First-principles data

At the MS1 level, Zn replacing Ag in monoclinic SrAgVO4 in P21/m (1 out of 4) (remark: doubtful) shows a total magnetic moment per cell of 0.947 μ_B.

At the PET-OMat-S (machine-learned potential) level, HfCrP in P-62m shows a Voigt–Reuss–Hill shear modulus of 127.7 GPa, a Hill-averaged Young's modulus of 313.2 GPa, an elastic stiffness constant C11 of 350.4 GPa, an elastic stiffness constant C12 of 119.4 GPa, an elastic stiffness constant C13 of 115.0 GPa and an elastic stiffness constant C33 of 317.2 GPa.

According to LDA, Sn replacing Ga in rhombohedral LaGaO3 in R-3c (1 out of 8) has a calculated largest gap near EF of 3.105 eV and a calculated gap between the highest occupied and lowest unoccupied levels of 0.000 eV. Experimentally, undoped LaGaO3 (Pnma) has a band gap of 4.4 eV.

At the PET-OMAD-S (machine-learned potential) level, monoclinic Cd2Hg2Zn4Se7S in Pm shows a polycrystalline shear wave velocity of 1.804 km/s and a ΘD (elastic) of 206.6 K.

At the PBEsol+D3(BJ) level, the (110) surface of Hg2SSe in I-42d (12.7 Å film) shows an electron affinity χ of 5.04 eV.

According to HSE, the (11-20) surface of TiIrGe in P-6m2 (6.4 Å film) has a DOS near EF (about ±0.2 eV) of 0.477 states/eV per atom.

At the GGA-PBEsol level, Al replacing Pb in monoclinic Sr2CaPbS4 in P2/m (doped with 16.7% aluminum) shows a total magnetic moment per cell of 1 μ_B and a maximum site-projected spin moment of 0.373 μ_B.

At the SCAN+rVV10 level, a thin (001)-oriented layer of NiGaO3 (~9 Å thick ({0001} of the parent hexagonal lattice), outermost Ga replaced by Al) shows a net magnetization of 0.20 μB per atom.

At the GGA-PBEsol level, tetragonal ZrNb2N in P4/nmm shows an average volume per atom of 15.0 Å³/atom.

According to GGA-PBEsol, rhombohedral Rb2MoWCl12 in R-3m has an average volume per atom of 27.4 Å³/atom.

According to PBE0, Ga5Al3N4P4 in Pm has a calculated largest gap near EF of 0.858 eV and a calculated gap between the highest occupied and lowest unoccupied levels of 0.858 eV.

At the LDA level, the (11-20) face of rhombohedral KBiSSe in R3m (4.2 Å thick film) shows a calculated Eg^dir of 2.202 eV.

According to HSE, the (110) face of tetragonal NbPt2 in I4/mmm (9.6 Å thick film) has a DOS near EF (about ±0.2 eV) of 0.430 states/eV per atom.

At the LDA level, monoclinic Sr4Bi2O in P21/m shows a calculated gap between the highest occupied and lowest unoccupied levels of 0.000 eV.

According to MACE-MPA-0 (machine-learned potential), V12Co3Pd in Fm-3 has a polycrystalline shear wave velocity of 3.051 km/s and a ΘD (elastic) of 435.6 K.

At the GGA-PBEsol level, the (001) face of tetragonal Rb2CoF4 in I4/mmm (20.5 Å thick film) shows a surface energy γ of 0.13 J/m².

At the HSE level, neutral antisite Zr on the Hf sublattice (site 3 of 3) in orthorhombic Hf5ZrRu6 in Cmmm (36 atoms/cell) shows a DOS near EF (about ±0.4 eV) of 0.155 states/eV per atom.

At the HSE06+D3(BJ) level, Hf3TaS2Te3Se3 in Pm shows a calculated Eg of 0.00 eV.

According to optB88-vdW, a neutral W-on-Nb antisite (site 2 of 2) in NbWS4 in R3m (36-atom cell, from the pure elements) (remark: doubtful: it includes the strain energy of another functional's geometry) has a defect formation enthalpy ΔHf of 0.56 eV.

At the HSE level, a thin (110)-oriented layer of ZrTaC (~9 Å thick, indexed on the ordered crystal's axes, outermost C replaced by Si) shows a calculated Eg of 0.00 eV.

At the r²SCAN level, the (10-10) surface of MnPtF6 in R-3 (4.5 Å film) (remark: not the ground state) shows a surface energy γ of 0.39 J/m².

At the HSE06+D3(BJ) level, neutral antisite Sb on the S sublattice in orthorhombic SbSBr in Pnma (24-site supercell, all Δμ = 0 relative to the elemental phases) (remark: doubtful: it includes the strain energy of another functional's geometry) shows a defect formation enthalpy ΔHf of 2.20 eV.

According to HSE, neutral antisite In on the Ru sublattice in tetragonal RuIn2 in P4/mmm (In-rich environment, 24 atoms per supercell) (remark: doubtful: it includes the strain energy of another functional's geometry) has a defect formation enthalpy ΔHf of 1.38 eV.

At the HSE level, P substituting for Se (site 2 of 2) in LaLuCu2O2Se2 in P4mm (1 in 8) shows a calculated largest gap near EF of 1.805 eV and a calculated gap between the highest occupied and lowest unoccupied levels of 0.000 eV.

According to GGA-PBEsol, Sr substituting for La (17-fold site) in La3Ru2Zn9 in C2/m (1 in 6) has a DOS near EF (about ±0.4 eV) of 0.631 states/eV per atom.

At the r²SCAN level, neutral antisite Cu on the Ag sublattice in tetragonal Ag2CuSnSe4 in I-42m (32-site supercell, all Δμ = 0 relative to the elemental phases) shows a defect formation enthalpy ΔHf of -0.21 eV.

At the r²SCAN level, the (100) face of orthorhombic Mg3IrCu in Cmcm (6.7 Å thick film) (remark: doubtful: the cell's symmetry or starting geometry may have kept it from a lower structure) shows a work function Φ of 4.04 eV.

According to Hartree-Fock, a neutral Pb vacancy in K2PbSeTe in P21/m (40-atom cell) (remark: doubtful: a hybrid seldom loses a moment, so this one has probably kept a false state from its start) has a total magnetic moment per cell of 0.000 μ_B and a maximum site-projected spin moment of 0.507 μ_B.

According to LDA, Cl replacing S (site 2 of 2) in triclinic Sc6Ge2PS3 in P-1 (1 out of 9) has a DOS near EF (about ±0.4 eV) of 0.298 states/eV per atom.

At the GGA-PBEsol level, Cu substituting for Mn (12-fold site) in Mn23C6 in Fm-3m (1 in 23) (remark: doubtful) shows a substitutional energy of -0.08 eV.

According to OFR2, neutral antisite Al on the Pt sublattice in tetragonal RhPtNiAl3 in P4mm (24-site supercell, all Δμ = 0 relative to the elemental phases) (remark: doubtful: it includes the strain energy of another functional's geometry) has a defect formation enthalpy ΔHf of 1.90 eV.

At the GGA-PBEsol level, a thin (11-20)-oriented layer of PtAg3 (thickness ≈ 8 Å, indexed as {110} in the underlying cubic cell) shows a work function Φ of 4.43 eV.